Simulation summary

* alpha-Ga2O3 (space group R-3c), (0001) surface, 6.7 Å film: r²SCAN calculated Eg^dir 3.750 eV [measured: bulk Ga2O3 (α (corundum), R-3c): smallest direct gap = 5.3 eV]
* tetragonal AgCd2GaSe4 (space group #121): HSE calculated Eg^dir 1.396 eV [measured: AgCd2GaSe4 (Pmn21): band gap = 1.7 eV (293 K, optical absorption edge)]
* triclinic CdGe2O5(010) surface (space group #2), 9.9 Å thick film: HSE calculated Eg^dir 3.361 eV
* trigonal SrCu2Se2 (space group #164): HSE calculated Eg^dir 1.659 eV, hole effective mass mh* harmonically averaged over directions 0.318 m₀
* tetragonal Rb2PoCl6(101) surface (space group #87), 17.9 Å thick film: GGA-PBEsol calculated Eg^dir 3.333 eV
* orthorhombic Cd2OSe(100) surface (space group #36), 9.3 Å thick film: r²SCAN calculated Eg^dir 1.068 eV
* monoclinic Mg2ZrO4(010) surface (space group #12), 5.0 Å thick film: HSE calculated Eg^dir 2.186 eV
* tetragonal Rb2AgBiCl6 (space group #87): GGA-PBEsol calculated Eg^dir 2.749 eV
* HfNH (space group F-43m): HSE calculated Eg^dir 3.307 eV
* monoclinic CoVO4 (space group #12): r²SCAN calculated Eg^dir 1.328 eV
* monoclinic GaAlTe3(010) surface (space group #9), 18.9 Å thick film: HSE calculated Eg^dir 1.734 eV
* orthorhombic ordered In0.6Ga0.4P0.2Sb0.8(100) surface (space group #44), 4.4 Å thick film: HSE calculated Eg^dir 1.334 eV